Formula & Space group & Case & Functional & Remark & Volume per atom [Å^3/atom] & measured \\
\hline
NiPt2Mg & C2/m & - & r2SCAN+rVV10 & - & 14 & - \\
spinel MgV2O4 & Fd-3m & +1.6% uniaxial strain along [001] & SevenNet-0 (machine-learned potential) & not the ground state & 11 & unstrained MgV2O4 (Fd-3m): volume = 10.66 Å³/atom (diffraction) \\
ZnCuAgGeS4 & I-4 & - & r2SCAN & - & 20 & - \\
Pb2CsFrF6 & Fm-3m & - & r2SCAN & - & 23 & - \\
AlAgMg2Te4 & I-42m & - & PET-OMAD-S (machine-learned potential) & - & 32 & - \\
KBr2 & C2/m & +4.5% (100) biaxial strain & PBE0-1/3 & - & 43 & - \\
AlAu3Sc4 & R-3m & at 3 gigapascals & r2SCAN+D3(BJ)-ATM & - & 19 & - \\
AlPdRhZr & F-43m & - & r2SCAN & - & 16 & - \\
face-centered cubic gold & - & +1.5% (111) biaxial strain & HSE06 & - & 18 & unstrained Au (Fm-3m): volume = 16.88 Å³/atom (293 K, diffraction) \\
PtV & Pm-3m & - & OFR2 & - & 15 & PtV (P4/mmm): volume = 14.08 Å³/atom (diffraction) \\
ZnCuNiY & R3m & - & BEEF-vdW & - & 17 & - \\
rock-salt HfN & Fm-3m & - & r2SCAN+D3(BJ)-ATM+SOC & - & 12 & volume = 11.53 Å³/atom (diffraction) \\
silicon & Ia-3 & -2.4% (001) biaxial strain & PBEsol & - & 17 & unstrained Si (Ia-3): volume = 18.26 Å³/atom (diffraction) \\
Pb7SSe5Te & R3m & - & PBEsol & - & 29 & - \\
AuAgSr2PSb & Cm & - & r2SCAN+D4 & - & 26 & - \\
D019 SnFe3 & - & -0.5% strain applied along the [1-100] axis & HSE12 & - & 15 & unstrained SnFe3 (P63/mmc): volume = 13.98 Å³/atom (diffraction) \\
Ge2S3Te & Pm & - & optB88-vdW & - & 23 & - \\
Sc2Sb & P4/nmm & - & optB86b-vdW & - & 23 & volume = 23.09 Å³/atom (293 K, diffraction) \\
Sc4PAs3 & Cmmm & +3% uniaxial strain along [010] & r2SCAN & - & 21 & - \\
Pd3NiO4 & Fmmm & - & PET-OMAD-S (machine-learned potential) & - & 12 & - \\
AgKO2 & C2/c & - & AM05 & - & 20 & - \\
NaLiTeO4 & I-4 & - & HSE06 & - & 17 & - \\
Bi3Li12Sb & Pm-3m & - & PBEsol & - & 18 & - \\
HgCdTe2 & P-4m2 & at 8 gigapascals & r2SCAN & - & 31 & - \\
Al3B2P5 & Imm2 & - & HSE06 & - & 17 & - \\
NbSbP2O10 & P4mm & +1.6% (001) biaxial strain & PET-MAD-S 1.6 (machine-learned potential) & - & 12 & - \\
Al2InNiZn2Ti3 & Amm2 & - & PBEsol & - & 15 & - \\
GaZn2CuTe4 & I-42m & - & PBEsol & - & 27 & - \\
CoTi2H2 & I4/mmm & - & rev-vdW-DF2 & - & 9 & - \\
GaAl2As3 & P63mc & - & PBEsol & - & 23 & - \\
CaBaS2 & P63/mmc & - & HSE06 & - & 27 & - \\
Ca3N2 & P-3m1 & +2.4% biaxial strain in the (10-10) plane & r2SCAN+D3(BJ)-ATM & - & 17 & - \\